Simulation summary

[r2SCAN meta-GGA] silver dichromate (Ag2Cr2O7) (P-1): mean atomic volume = 13.3 Å3/atom [measured: volume 13.74 Å³/atom (diffraction)]
[r2SCAN meta-GGA] Al3Ni2Y (P6/mmm): mean atomic volume = 15.7 Å3/atom
[r2SCAN meta-GGA] LaNb8O14 (Pbam): mean atomic volume = 12.3 Å3/atom
[r2SCAN meta-GGA] CdGdIn2(001) slab (Cmcm): surface formation energy = 0.83 J/m2
[r2SCAN meta-GGA] MgO2Sr(10-12) slab (P3_121): surface formation energy = 1.20 J/m2
[r2SCAN+rVV10] HgIn2Se4 (I-4), (110) surface (remark: may be polar): surface formation energy = 0.59 J/m2
[r2SCAN+rVV10] Rb3Au3I8 (C2/c): ΔEf = -0.79 eV/atom
[HSE06 hybrid DFT] K3O12U4 (Im-3m): calculated Eg^dir = 1.53 eV
[r2SCAN+rVV10] Rb3Br2Cl (I4/mmm): compression modulus = 16 GPa
[r2SCAN+rVV10] CdSb4Se7 (C2/m): ΔEf = -0.34 eV/atom
[HSE06 with spin-orbit coupling where it matters, averaged at 300 K, over all directions] ordered Cd0.2Zn0.8Se (R3m): average effective mass of holes with the HSE06 hybrid functional = 0.64 m₀
[HISS] AlNaTe2 (I4/mcm): calculated Eg (HISS) = 2.35 eV, calculated HISS minimum direct gap minus fundamental gap = 0.01 eV
[r2SCAN meta-GGA] Cu3PS2Se2 (Pmn2_1): compression modulus = 79 GPa
[DD-RSH-CAM with spin-orbit coupling] scheelite strontium tungstate (I4_1/a): calculated energy by which the lowest direct gap exceeds the band gap with the DD-RSH-CAM functional = 0.00 eV
[r2SCAN meta-GGA] Se2Y3 (Pnma): net magnetic moment μ = 0.00 μ_B/atom
[r2SCAN meta-GGA] Mg(BF4)F (C2/c): mean atomic volume = 11.6 Å3/atom
[r2SCAN+rVV10] L12 Ag3Au: compression modulus = 125 GPa
[revTPSS] La2Pt3Si (Pmc2_1): mass density = 11.96 g/cm^3, DOS(EF) = 0.61 per eV per atom
[HSE06+D3] bismuth sulfide (Bi2S3) (R-3m): net magnetic moment μ = 0.00 μ_B/atom
[r2SCAN+rVV10] BRh3Zr (Pm-3m): G = 109 GPa, elastic modulus (E) = 284 GPa
[HSE06 hybrid DFT] Tm2MgTiO6 (P21/c) (remark: 4f levels left out): calculated VBM–CBM gap = 4.99 eV
[r2SCAN+rVV10] InSn2Bi (I-42d), (101) surface: surface formation energy = 0.58 J/m2
[r2SCAN meta-GGA] BiTl4 (R-3m): mass density = 11.11 g/cm^3, E_hull (compound itself excluded from the hull) = 49 meV atom⁻¹, cohesive energy per atom = 2.10 eV/atom, DOS(EF) = 0.55 per eV per atom
[HSE06 hybrid DFT] AlBiO6Te (P312): ΔEf = -1.68 eV/atom
[r2SCAN meta-GGA] AsGeW (C2/m): compression modulus = 160 GPa
[r2SCAN meta-GGA] Ag5Ga3Mg2 (C2/c): ΔEf = -0.07 eV/atom
[r2SCAN meta-GGA] Co2Hf5Te2 (Cmcm): Wulff shape elongation = 1.26, equilibrium crystal shape (ECS) flatness = 1.76, Wulff area ratio A_{hkl}/A_total for the dominant form = 50 %, surface energy weighted by Wulff facet area fractions = 0.963 J/m2, formation energy ΔEf for a 5 nm crystallite = -0.342 eV/atom, Wulff shape sphericity Ψ = 0.80
[r2SCAN meta-GGA] CoB (Pnma): mass density = 7.67 g/cm^3, E_hull (compound itself excluded from the hull) = -128 meV atom⁻¹, cohesive energy per atom = 5.75 eV/atom [measured: density 7.25 g/cm³ (orthorhombic)]
[r2SCAN meta-GGA] Hf4NiRh(111) slab (F-43m), nonmagnetic calculation: surface formation energy = 2.07 J/m2
[r2SCAN+rVV10] rubidium metatitanate (Rb2TiO3) (Cmce), nonmagnetic calculation: ΔEf = -2.66 eV/atom
[r2SCAN+rVV10] CrSb3C8N8H20F24 (P1) (remark: the magnetic order is undecided): highest magnetic moment on any atom = 0.84 μ_B, magnetization = 0.02 T, lowest energy among non-FM spin configurations, referenced to FM = 0.0 meV per magnetic atom
[HSE06 hybrid DFT] Ag2MgO4Si (I-4): calculated VBM–CBM gap = 2.35 eV